DFT results

orthorhombic ordered Mg0.25Cd0.25Zn0.25Hg0.25Te (Aem2) was studied in PBE, where its mean atomic volume equals 34.1 Å³ per atom. IrNiGeSi (Pmm2) was studied in PBEsol, where its mean atomic volume equals 13.1 Å³ per atom. Within PBEsol, orthorhombic ordered Al0.75In0.25P0.75As0.25 (Amm2) is found to have a mean atomic volume of 22.2 Å³ per atom. MgSb2O6 (P42/mnm) was studied in r²SCAN, where its mean atomic volume equals 11.2 Å³ per atom. Experimentally, it has a volume of 10.97 Å³/atom (diffraction). LiAlO2 (P41212) was studied in rigid-ion Morse (force field), where its mean atomic volume equals 10.0 Å³ per atom. Experiment gives it a volume of 10.52 Å³/atom (diffraction). SnSiO4 (Immm) was studied in r²SCAN+rVV10, where its mean atomic volume equals 9.9 Å³ per atom. Within PBEsol, YNbO4 (P21) is found to have a mean atomic volume of 11.8 Å³ per atom. Experimentally, YNbO4 (C2/c) has a volume of 12.36 Å³/atom (diffraction). monoclinic Ga3Te2Se (Cm) was studied in PET-MAD-S 1.6+D3(BJ) (machine-learned potential), where its mean atomic volume equals 28.7 Å³ per atom. Within PBE, monoclinic BaSeS (Cc) is found to have a mean atomic volume of 32.4 Å³ per atom. Within PBE, zinc-blende GaP (F-43m) is found to have a mean atomic volume of 20.9 Å³ per atom. Measurements on it find a volume of 20.24 Å³/atom (diffraction). Within optB88-vdW, orthorhombic GeSc2Se2Te2 (Imm2) is found to have a mean atomic volume of 27.1 Å³ per atom. Within PET-OMat-S (machine-learned potential), Li4Ga4SiGe3 (P-43m) is found to have a mean atomic volume of 17.7 Å³ per atom.